DFT (r2SCAN) run on Na2ZnO2 (P2_1/c) finished: calculated maximum gap around the Fermi energy = 2.051 eV, calculated HOMO-LUMO energy gap ΔE_HL = 2.051 eV
HISS run on SrMnBi2 (C2), neutral Mn vacancy (site 2 of 2), 32-atom cell (remark: doubtful) finished: calculated HOMO-LUMO energy gap ΔE_HL = 0.021 eV, total spin magnetic moment of the cell = 7 μ_B
hybrid DFT (HSE06) run on Zn5S2Se3 (Cm) finished: calculated maximum gap around the Fermi energy = 2.586 eV, calculated HOMO-LUMO energy gap ΔE_HL = 2.586 eV [measured: ZnS0.4Se0.6 (alloy, F-43m): band gap 2.83 eV (film, optical transmittance)]
rev-vdW-DF2 run on Ta4WTe10 (Cm), neutral vacant Te site (VTe) (site 10 of 10), 45 atoms per supercell finished: mean density of states in a window of roughly ±0.4 eV centred on E_F = 0.705 states/eV per atom
hybrid DFT (HSE06) run on rhombohedral LaGaO3 (R-3c), Cr substituting for Ga, 1 in 8 finished: calculated maximum gap around the Fermi energy = 5.177 eV, calculated HOMO-LUMO energy gap ΔE_HL = 5.177 eV, total spin magnetic moment of the cell = 3 μ_B, largest local spin magnetic moment μ_spin = 2.561 μ_B [measured: undoped LaGaO3 (Pnma): band gap 4.4 eV]
hybrid DFT (HSE06) run on Ca2AgCu2 (C2/c), (010) surface, 8.4 Å film finished: mean density of states in a window of roughly ±0.2 eV centred on E_F = 0.441 states/eV per atom
DFT (PBEsol) run on CoPt2Cu (R-3m) finished: mean density of states in a window of roughly ±0.2 eV centred on E_F = 0.863 states/eV per atom, ⟨v_F⟩ = 4.251 10⁵ m/s, spin polarisation in the vicinity of the Fermi level = -56.12 %, arithmetic mean of the Voigt and Reuss shear moduli = 100.7 GPa, VRH Young's modulus = 265.0 GPa, elastic stiffness c11 = 412.6 GPa
hybrid DFT (HSE06) run on Ir2Rh(101) surface (P4/mmm), film 10.5 angstroms in thickness finished: WF = 4.80 eV
DFT (PBEsol) run on In3PAs2 (P-3m1) finished: a-axis lattice constant = 3.943 Å, unit-cell edge length c = 9.719 Å
hybrid DFT (HSE06) run on MgTa2O6 (P42/mnm) finished: calculated maximum gap around the Fermi energy = 4.458 eV, calculated HOMO-LUMO energy gap ΔE_HL = 4.458 eV [measured: band gap 4.28 eV (absorption edge in optical transmission)]
HSEsol+SOC run on NbRu5Al4 (P4/mmm), (110) surface, 4.3 Å film (remark: doubtful: it includes the strain energy of another functional's geometry) finished: γ_surf = 2.85 J/m2
DFT (PBEsol) run on In2Al5As6Sb (R3m) finished: formation energy per atom = -0.29 eV atom⁻¹
DFT (PBEsol) run on lead(II) titanate(010) surface (C2/m), film 3.8 angstroms in thickness finished: γ_surf = 0.35 J/m2
DFT (r2SCAN) run on HfWTi2O8, (100) thin film, ~10 Å thick ({100} of the parent tetragonal lattice), outermost O replaced by Se finished: mean density of states in a window of roughly ±0.2 eV centred on E_F = 0.215 states/eV per atom, spin polarisation in the vicinity of the Fermi level = 64.01 %, largest local spin magnetic moment μ_spin = 0.782 μ_B
hybrid DFT (HSE06) run on sodium tetrahydroaluminate(101) surface (I4_1/a), film 4.5 angstroms in thickness finished: slab thickness between the outermost nuclei = 4.263 Å, separation of the closest pair of atoms = 1.621 Å
DFT (r2SCAN) run on half-Heusler ZrPdGe (F-43m), Hf incorporated on the Zr sublattice (HfZr), 1 out of 8 finished: substitution energy E_sub = 0.24 eV
DFT (r2SCAN) run on Sn3Bi6SbAs2 (C2/m) finished: mean bond length at the Sb site for 6-fold coordination = 3.148 Å, mean bond length at the As site for 6-fold coordination = 3.034 Å
vdW-DF2 run on ZrRhGa (P-62m) (remark: doubtful: it includes the strain energy of another functional's geometry) finished: formation energy per atom = -0.66 eV atom⁻¹
DFT-LDA run on ZrSn3S8 (P3m1), P incorporated on the S sublattice (PS) (site 4 of 8), 1 out of 24 finished: total spin magnetic moment of the cell = 1 μ_B, largest local spin magnetic moment μ_spin = 0.210 μ_B
DFT (PBEsol) run on AgCu2Al5 (Cm), Ga incorporated on the Al sublattice (GaAl) (next to 3 Ag, 5 Al and 5 Cu), 1 out of 15 finished: mean density of states in a window of roughly ±0.4 eV centred on E_F = 0.287 states/eV per atom
DFT (r2SCAN) run on monoclinic Ba2BiTaO6, Mg incorporated on the Bi sublattice (MgBi), 1 out of 4 finished: a-axis lattice constant = 10.35 Å, unit-cell edge length b = 5.989 Å, unit-cell edge length c = 6.022 Å, mean dopant–neighbour distance over the 6 closest atoms = 2.212 Å, change in average atomic volume = -3.691 %
hybrid DFT (HSE06) run on CdHg2SeTe2(100) surface (Imm2), film 11.3 angstroms in thickness (remark: doubtful: it includes the strain energy of another functional's geometry) finished: γ_surf = 0.18 J/m2
hybrid DFT (HSE06) run on BaPt4Si4(001) surface (I4/m), film 4.6 angstroms in thickness (remark: doubtful: it includes the strain energy of another functional's geometry) finished: γ_surf = 1.13 J/m2
DFT (r2SCAN) run on Mg2AgGaS4 (I-42m), (100) surface, 11.4 Å film finished: average distance from each atom to its closest neighbor = 2.312 Å, slab thickness between the outermost nuclei = 11.67 Å, separation of the closest pair of atoms = 2.189 Å
DFT (r2SCAN) run on In7AlAs3Sb5 (P3m1), neutral Al self-interstitial (Al_i), 48-atom supercell, elemental reference states (remark: doubtful) finished: ΔE_f = 1.99 eV
HSE06+D3 run on ZrSnS4 (P21/m), sheet, 1 layer finished: average distance from each atom to its closest neighbor = 2.533 Å, thickness d from the bottommost to the topmost atom = 3.103 Å, a-axis lattice constant = 3.648 Å, unit-cell edge length b = 12.73 Å
HISS run on stannite CuZn2InS4(100) surface (I-42m), film 13.6 angstroms in thickness finished: calculated smallest direct gap = 2.812 eV
r²SCAN+D3(BJ) run on Sc6Se5S(010) surface (C2/m), film 5.7 angstroms in thickness finished: WF = 2.98 eV
HSEsol run on ordered PbS0.5Se0.5(110) surface (I4_1/amd), film 8.5 angstroms in thickness finished: calculated smallest direct gap = 1.878 eV [measured: bulk PbS0.5Se0.5 (alloy, Fm-3m): band gap 0.33 eV (300 K)]
DFT (r2SCAN) run on Nb8FeCo7Si8 (Fmm2), close pair finished: pair interaction energy (negative = attractive) = 0.103 eV
DFT (PBEsol) run on W2Mo3S2Se8, 2D sheet finished: E_vac − E_VBM = 5.36 eV
hybrid DFT (HSE06) run on Pb5Sn3SeTe7 (R3m) (remark: doubtful: it includes the strain energy of another functional's geometry) finished: formation energy per atom = -0.41 eV atom⁻¹